With PBE, we obtain for CdZnS2 [R3m] (remark: without LO-TO splitting) a highest phonon wavenumber at q = 0 (without LO–TO splitting) of 309 cm^-1.
With GW (G0W0 from PBE), we obtain for TlI [Fm-3m] (+0.5% biaxial strain in the (001) plane) a theoretical band-gap energy of 3.36 eV. Experimentally, unstrained TlI (Cmcm) has a band gap of 2.8 eV.
Calculations on cubic perovskite SrTiO3 with GW (G0W0 from PBE) yield a theoretical direct band gap of 3.553 eV. Experiment gives it a smallest direct gap of 3.74 eV (photoelectrolysis quantum efficiency).
Calculations on Co2CS [Pmn21, no. 31] (-0.5% biaxial strain in the (010) plane) with SevenNet-l3i5 (machine-learned potential) (remark: doubtful: it relaxed to a cell whose proportions differ from the given one's by over 8%) yield a volume per atom of 11.0 Å³/atom.
With LDA, we obtain for ordered GeS0.5Se0.5 [P4/mmm, no. 123] (at 2 GPa) a volume per atom of 19.4 Å³/atom.
Calculations on the Ru-Cu-Al compound RuCu4Al10 [R-3m, no. 166] with PBEsol yield an electronic density of states near the Fermi level (within about 0.4 eV) of 0.341 states/eV per atom.
With PBEsol, we obtain for Li3As (lithium arsenide) [P63/mmc, no. 194] a lattice parameter a of 4.330 Å, a lattice parameter c of 7.731 Å, a volumetric mass density of 2.533 g/cm3 and an average distance from each atom to its closest neighbor of 2.527 Å. Experimentally, it has a = 4.387, c = 7.81 Å (Na3As type) and a density of 2.42 g/cm³ (hexagonal, calculated density).
Calculations on BaLaAlO4 (barium lanthanum aluminum oxide) [I4mm, no. 107] (on the lattice of SrLaAlO4) with PBEsol yield a wavenumber of the lowest-lying optical phonon at the Brillouin zone centre (negative if imaginary) of 122.4 cm^-1.
Calculations on GaAlSb2 [Cm] with PBE yield a formation energy from the elements of -0.17 eV per atom.
With PBEsol, we obtain for half-Heusler MgAuSn (+1.2% uniaxial strain along [110]) a theoretical band-gap energy of 0.00 eV.
Calculations on AuCoSn8 [C222] with PBEsol yield a formation energy from the elements of -0.12 eV per atom.
With PBE, we obtain for BaTiO3 [Amm2] (-1.6% biaxial strain in the (001) plane) a volume per atom of 13.4 Å³/atom. When unstrained BaTiO3 (Amm2) is measured, the volume is 12.87 Å³/atom (diffraction).
Calculations on ordered SnS0.5Te0.5 [P4/mmm, no. 123] with PBEsol yield a volumetric mass density of 5.950 g/cm3, an average distance from each atom to its closest neighbor of 3.025 Å, a lattice parameter a of 4.278 Å, a lattice parameter c of 6.056 Å and an average Sn-site bond length (6 nearest neighbors) of 3.026 Å.
Calculations on B1 PbSe (+2% biaxial strain in the (001) plane, other dimensions held) with revTPSS (remark: without LO-TO splitting) yield a highest phonon wavenumber at q = 0 (without LO–TO splitting) of 56 cm^-1. In the lab, unstrained PbSe (NaCl type, Fm-3m) shows a zone-centre TO phonon of 44 cm⁻¹ (77 K).
With PBEsol, we obtain for MgCdSnGeO6 [R3, no. 146] a hole effective mass (harmonic mean over directions) of 2.312 m0.
With MACE-MPA-0 (machine-learned potential), we obtain for InGaBP3 [Cm, no. 8] a volume per atom of 19.1 Å³/atom.
With r²SCAN+D3(BJ)-ATM, we obtain for ZrPt3SSe7 [P3m1] an electronic density of states near the Fermi level (within about 0.4 eV) of 0.159 states/eV per atom.
Calculations on cubic perovskite CsCaCl3 [Pm-3m] (+3% biaxial strain in the (110) plane, other dimensions held) with LDA (remark: without LO-TO splitting) yield a highest phonon wavenumber at q = 0 (without LO–TO splitting) of 273 cm^-1.
Calculations on ordered Li3P0.5As0.5 [P-6m2, no. 187] (+1.5% biaxial strain in the (10-10) plane) with PBE yield an electron band mass of 0.30 m0.
With MACE-MPA-0 (machine-learned potential), we obtain for Na4ZnPAs [R3m, no. 160] a wavenumber of the lowest-lying optical phonon at the Brillouin zone centre (negative if imaginary) of 48.07 cm^-1.
With PET-OMat-S (machine-learned potential), we obtain for EuPd2Sn2 [P4/nmm] (+1.5% biaxial strain in the (100) plane) a volume per atom of 23.6 Å³/atom.
Calculations on Pb5STe4 [I4/mmm] with PET-MAD-S 1.6 (machine-learned potential) yield a wavenumber of the lowest-lying optical phonon at the Brillouin zone centre (negative if imaginary) of -103.6 cm^-1.
Calculations on TiTaNb2Co8 [R3m] with PET-OMat-S (machine-learned potential) yield a formation energy from the elements of -0.21 eV per atom.
Calculations on Sn3Si2GeO12 [P1, no. 1] with PBE yield a volume per atom of 16.1 Å³/atom.
With PBE, we obtain for sphalerite ZnSe (-1% biaxial strain in the (111) plane) an energy difference ΔE with respect to the unstrained lattice of 1.946 meV per atom and a direction-averaged in-plane stress σ_ip (positive for tension) of -1.220 GPa.
Calculations on Cd2HgS2Se [Imm2, no. 44] with Stillinger-Weber (force field) yield a wavenumber of the lowest-lying optical phonon at the Brillouin zone centre (negative if imaginary) of 77.45 cm^-1.
Calculations on AuP2SbSe6 [C2, no. 5] with r²SCAN+rVV10 yield a hole effective mass (harmonic mean over directions) of 0.798 m0.
With PBEsol, we obtain for Hf2SnO6 (hafnium tin oxide) [P-3m1, no. 164] (at 2.5 GPa) (remark: without LO-TO splitting) a highest phonon wavenumber at q = 0 (without LO–TO splitting) of 602 cm^-1.
Calculations on the Pt-Ag-Cu-Ni compound PtAgCuNi [Pmmm, no. 47] with EAM (force field) yield a wavenumber of the lowest-lying optical phonon at the Brillouin zone centre (negative if imaginary) of -56.64 cm^-1.
With MACE-MPA-0 (machine-learned potential), we obtain for the Al-Co-Cu compound Al2CoCu [P4/mmm, no. 123] (+2.4% uniaxial strain along [110]) an energy difference ΔE with respect to the unstrained lattice of 3.994 meV per atom and an applied uniaxial stress (σ > 0 for tension) of 4.316 GPa.
Calculations on BaSrHfPbO6 [Pmm2, no. 25] (on the lattice of BaSrHfTiO6) with PBE (remark: doubtful) yield a hole effective mass (harmonic mean over directions) of 0.877 m0.
Calculations on baddeleyite-type TaNO (+1.6% biaxial strain in the (010) plane) with HSE06@PBE yield a theoretical band-gap energy of 3.21 eV. In experiments on unstrained TaNO (P21/c), the band gap is 2.5 eV (approximate value).